DFT (r2SCAN) run on Br1 Cs2 I1 Na2 Se1 (I4mm) finished: effective mass of electrons = 0.37 m_0
DFT (r2SCAN) run on B1 Co2 Sc1 Si1 (Fmm2) finished: electronic density of states near the Fermi level (within about 0.4 eV) = 0.408 states/eV per atom
DFT-LDA run on Fe1 O3 Y1 (R-3c), fixed LaFeO3 cell finished: electronic density of states near the Fermi level (within about 0.2 eV) = 0.760 states/eV per atom, spin polarisation in the vicinity of the Fermi level = -63.38 %, largest local magnetic moment (spin contribution) = 2.186 μ_B
TPSS run on As1 Ba2 Sn1 Zn2 (P-6m2) finished: electronic density of states near the Fermi level (within about 0.2 eV) = 0.756 states/eV per atom
DFT (r2SCAN) run on Au4 Br1 Cl1 Rb6 (I4/mmm) (remark: without LO-TO splitting) finished: highest-frequency Γ mode without LO–TO splitting = 113 cm-1
PET-OMat-S (machine-learned potential) run on delafossite CuAlO2 (R-3m), +2% uniaxial strain along [0001] finished: V/N = 10.3 Å^3/atom [experiment: unstrained CuAlO2 (R-3m): volume = 10.04 Å³/atom (diffraction)]
DFT (PBEsol) run on Br1 Ca4 H1 N2 (R-3m) finished: V/N = 17.7 Å^3/atom
SevenNet-0 (machine-learned potential) run on Ag3 S2 Se2 V1 (Cmm2) finished: VRH shear modulus G = 5.86 GPa, Young's modulus E in the Hill approximation = 15.73 GPa, Poisson's ratio νH in the Hill approximation = 0.343, longitudinal acoustic velocity (polycrystalline average) = 2.374 km/s, aggregate shear-wave velocity VS = 1.162 km/s, elastic Debye temperature θD = 127.1 K
DFT (PBEsol) run on Ca1 Mg1 Se2 (R-3m) finished: V/N = 22.7 Å^3/atom
hybrid DFT (HSE06) run on C1 Mn2 Sb1 (P63/mmc) (remark: doubtful) finished: formation energy per atom = 0.27 eV atom⁻¹
DFT (r2SCAN) run on Ga4CO4 (I-4), +1.5% uniaxial strain along [110], other dimensions held finished: average nearest-neighbor distance = 1.889 angstrom, minimum distance from O to its nearest neighbors = 1.880 angstrom, maximum first-shell bond length around oxygen = 1.929 angstrom
PET-OMat-S (machine-learned potential) run on Al5 As2 Bi3 (R3m) (remark: without LO-TO splitting) finished: highest-frequency Γ mode without LO–TO splitting = 340 cm-1